Computed values

When ScNi2 in Fd-3m is calculated with vdW-DF-cx, the volume is 13.3 A^3/atom. In experiments on ScNi2 (Fd-3m), the volume is 13.84 Å³/atom (diffraction).
We ran r2SCAN+D3 on KH3Se2O6 in Pbcn and found that its E_f is -1.12 eV atom⁻¹. When KH3Se2O6 (Pbcn) is measured, the formation enthalpy is -1329.1 kJ/mol (polycrystal, 298.15 K, solution calorimetry).